When t-zirconium dioxide is calculated with MS1, the volume is 11.5 Å³/atom. In the lab, it shows a volume of 11.13 Å³/atom (diffraction).

We ran DFT-PBEsol on Zr2Ti3VO2 (Imm2) (-1.2% uniaxial strain along [010]) and found that its volume is 13.9 Å³/atom.

We ran PET-OMat-S (machine-learned potential) on Lu3YO (Pm-3m) (at 0.5 GPa) and found that its volume is 22.4 Å³/atom.

When NaLiSn2F6 (R3) is calculated with DFT-PBEsol, the volume is 15.2 Å³/atom.

We ran EAM (force field) on ω-Nb (P6/mmm) (+1.5% uniaxial strain along [1-100]) and found that its volume is 18.6 Å³/atom. In the lab, unstrained Nb (Im-3m) shows a volume of 18.07 Å³/atom (diffraction).

When ε-indium(III) sulfide (-0.5% biaxial strain in the (10-10) plane) is calculated with DFT-HSE06, the volume is 22.0 Å³/atom. In experiments on unstrained In2S3 (R-3c), the volume is 21.83 Å³/atom (diffraction).

When Mg4Co3PtSb4 (P-43m) is calculated with HISS, the volume is 18.3 Å³/atom.

We ran N12 on α-TiAu and found that its volume is 16.6 Å³/atom. Experiment gives TiAu (Pm-3m) a volume of 17.23 Å³/atom (diffraction).

We ran PET-MAD-S 1.6 (machine-learned potential) on RaCd2Sb2 (P-3m1) (at 2 GPa) and found that its volume is 32.7 Å³/atom.

When NbMo3 (P42/mmc) is calculated with HSEsol+SOC, the volume is 15.9 Å³/atom.

When GaAl3N2As2 (Cmm2) is calculated with DFT-HSE06, the volume is 15.8 Å³/atom.

When ZnYSn2 (P4/mmm) is calculated with HSEsol, the volume is 22.4 Å³/atom.